Calculated properties

Neutral antisite C on the Si sublattice (C_Si) (site 1 of 3) in TiSi5C6 in R3, No. 146 (48-atom cell) was studied in GFN1-xTB (tight binding), where its calculated widest DOS gap near the Fermi level EF equals 0.976 eV and its calculated E_LUMO − E_HOMO equals 0.976 eV. SiSSe in C2/m, No. 12 was studied in HLE16, where its calculated widest DOS gap near the Fermi level EF equals 2.747 eV and its calculated E_LUMO − E_HOMO equals 2.747 eV. Within HSE06, AgIBr2 in C2/m, No. 12 is found to have a calculated widest DOS gap near the Fermi level EF of 1.392 eV and a calculated E_LUMO − E_HOMO of 1.392 eV. Cu2CdSnS2Se2 in C2, No. 5 was studied in HSE06 (remark: doubtful), where its calculated widest DOS gap near the Fermi level EF equals 0.963 eV. Within GW (G0W0@r2SCAN), the neutral O self-interstitial (O_i) in NaCd2GaO4 in I-42m, No. 121 (40-atom cell) is found to have a calculated widest DOS gap near the Fermi level EF of 1.645 eV and a calculated E_LUMO − E_HOMO of 1.645 eV. Within PBEsol, a neutral I vacancy defect (Vac_I) (site 2 of 3) in Na4LiI5 in R-3m, No. 166 (30-atom cell) is found to have a calculated widest DOS gap near the Fermi level EF of 2.435 eV and a calculated E_LUMO − E_HOMO of 0.094 eV. Ga2Al5N7 in R3m was studied in HSE06, where its calculated widest DOS gap near the Fermi level EF equals 4.165 eV and its calculated E_LUMO − E_HOMO equals 4.165 eV. Within HISS, an O dopant on a S site (O_S) (site 2 of 3) in β-lanthanum disulfide (1 in 32) is found to have a calculated widest DOS gap near the Fermi level EF of 1.619 eV and a calculated E_LUMO − E_HOMO of 1.619 eV. Within M11-L, a Br dopant on an I site (Br_I) in cesium magnesium iodide (CsMgI3) in P63/mmc, No. 194 (1 in 18) is found to have a calculated widest DOS gap near the Fermi level EF of 3.934 eV and a calculated E_LUMO − E_HOMO of 3.934 eV. In experiments on undoped CsMgI3 (CsNiCl3 type, P63/mmc), the band gap is 4.8 eV (approximate value). Within r2SCAN, a Rh dopant on an Al site (Rh_Al) in rhombohedral lanthanum aluminate (1 in 8) is found to have a calculated widest DOS gap near the Fermi level EF of 3.088 eV and a calculated E_LUMO − E_HOMO of 3.088 eV. Experiment gives undoped LaAlO3 (perovskite, R-3c) a band gap of 5.6 eV. A Cd dopant on a Sn site (Cd_Sn) in LiNbO3-type zinc metastannate in R3c, No. 161 (1 in 8) was studied in optB88-vdW, where its calculated widest DOS gap near the Fermi level EF equals 1.259 eV and its calculated E_LUMO − E_HOMO equals 0.000 eV. As measured, undoped ZnSnO3 (R3c) has a band gap of 3.4 eV. K2AcBiSe4 in P2/m, No. 10 was studied in HSE06, where its calculated widest DOS gap near the Fermi level EF equals 2.328 eV and its calculated E_LUMO − E_HOMO equals 2.328 eV. P substituting for O in AuOCl in R-3 (1 in 12) was studied in optB88-vdW, where its calculated widest DOS gap near the Fermi level EF equals 0.322 eV and its calculated E_LUMO − E_HOMO equals 0.322 eV. RaSr2S3 in P-3m1, No. 164 was studied in DSH, where its calculated widest DOS gap near the Fermi level EF equals 4.122 eV and its calculated E_LUMO − E_HOMO equals 4.122 eV. Within HSE06, a Bi dopant on a S site (Bi_S) (site 1 of 3) in BaCu3InS4 in Ama2, No. 40 (1 in 16) is found to have a calculated widest DOS gap near the Fermi level EF of 1.285 eV and a calculated E_LUMO − E_HOMO of 0.000 eV. In the lab, undoped BaCu3InS4 (Ama2) shows a band gap of 2.02 eV (UV-vis diffuse reflectance). A Ga dopant on a Zn site (Ga_Zn) in Rb2ZnAsH in P21/m, No. 11 (1 in 6) was studied in AM05 (remark: doubtful), where its calculated widest DOS gap near the Fermi level EF equals 0.815 eV. AlSeAt in C2/m, No. 12 was studied in HSE06+D3(BJ), where its calculated widest DOS gap near the Fermi level EF equals 1.966 eV and its calculated E_LUMO − E_HOMO equals 1.966 eV. Within HSE06, an Ag dopant on a Hg site (Ag_Hg) in CdHg2S3 in Cmc21, No. 36 (1 in 12) is found to have a calculated widest DOS gap near the Fermi level EF of 0.974 eV and a calculated E_LUMO − E_HOMO of 0.000 eV. calcium hexafluorosilicate (CaSiF6) in R-3, No. 148 was studied in PBEsol, where its calculated widest DOS gap near the Fermi level EF equals 7.656 eV and its calculated E_LUMO − E_HOMO equals 7.656 eV. Within HSE12s, In2AlPAs2 in P1, No. 1 is found to have a calculated widest DOS gap near the Fermi level EF of 1.533 eV and a calculated E_LUMO − E_HOMO of 1.533 eV. A Ru dopant on a Ga site (Ru_Ga) in gallium antimonide (GaSb) (1 in 16) was studied in HSE06, where its calculated widest DOS gap near the Fermi level EF equals 0.277 eV, its calculated E_LUMO − E_HOMO equals 0.000 eV, its net μ_spin per cell equals 1 μ_B and its highest spin magnetic moment among all atomic sites equals 0.744 μ_B. In the lab, undoped GaSb (zinc blende, F-43m) shows a band gap of 0.72 eV (300 K, optical absorption). A Se dopant on an As site (Se_As) in InGa3P3As in R3m, No. 160 (1 in 4) was studied in mBEEF, where its calculated widest DOS gap near the Fermi level EF equals 1.057 eV and its calculated E_LUMO − E_HOMO equals 0.000 eV. Within PBEsol, neutral antisite Sc on the In sublattice (Sc_In) in YSc3In2N6 in P2/m, No. 10 (24-atom cell) is found to have a calculated widest DOS gap near the Fermi level EF of 0.674 eV and a calculated E_LUMO − E_HOMO of 0.674 eV. Within B1WC, Tl substituting for In (next to 2 As and 2 Te) in AgIn3As2Te2 in P-4m2 (1 in 12) is found to have a calculated widest DOS gap near the Fermi level EF of 0.390 eV and a calculated E_LUMO − E_HOMO of 0.390 eV. Sb substituting for Se (site 2 of 2) in a sheet of Mo4S5Se2Te (1 in 8) was studied in r2SCAN, where its calculated widest DOS gap near the Fermi level EF equals 1.179 eV and its calculated E_LUMO − E_HOMO equals 0.248 eV. Within AM05, In substituting for Al (next to 2 As and 2 P) in Ga2AlP2As in Pmm2 (1 in 4) is found to have a calculated widest DOS gap near the Fermi level EF of 1.290 eV and a calculated E_LUMO − E_HOMO of 1.290 eV. Within DD-r2SCANH, LuCuO3 in Pnma, No. 62 is found to have a calculated widest DOS gap near the Fermi level EF of 1.307 eV and a calculated E_LUMO − E_HOMO of 1.307 eV. A Sn dopant on an Ag site (Sn_Ag) (site 1 of 2) in Ag3PSe4 in Pmn21, No. 31 (8.33% Sn) was studied in mBEEF, where its calculated widest DOS gap near the Fermi level EF equals 0.568 eV and its calculated E_LUMO − E_HOMO equals 0.000 eV. Within HSE06, Pb substituting for Ag in Ag3VS3Se in R3m (1 in 12) is found to have a calculated widest DOS gap near the Fermi level EF of 1.582 eV, a calculated E_LUMO − E_HOMO of 1.582 eV, a net μ_spin per cell of 1 μ_B and a highest spin magnetic moment among all atomic sites of 0.999 μ_B. Within HSE06, WO3 in P-421m is found to have a calculated widest DOS gap near the Fermi level EF of 2.513 eV and a calculated E_LUMO − E_HOMO of 2.513 eV. Experiment gives WO3 (P21/c) a band gap of 2.75 eV (crystalline). Fr5RbH2Cl4 in P3m1, No. 156 (far pair) was studied in PBEsol, where its calculated widest DOS gap near the Fermi level EF equals 2.599 eV and its calculated E_LUMO − E_HOMO equals 2.599 eV. Within DD-r2SCANH, beta-germanium nitride is found to have a calculated widest DOS gap near the Fermi level EF of 4.280 eV and a calculated E_LUMO − E_HOMO of 4.280 eV.